Compound	Symmetry	Case	Method	Largest local spin magnetic moment μ_spin [Bohr magnetons]	experiment
F4MnNa	P2_1/c, No. 14	moments aligned ferromagnetically	r2SCAN	3.761	F4MnNa (P21/c): ordered moment = 3.52 μB (for Mn, at a low temperature, by neutron diffraction, on a powder)
rutile-type cobalt difluoride	-	-	PBE+U	2.801	ordered moment = 2.57 μB (rutile, powder, for Co, neutron diffraction)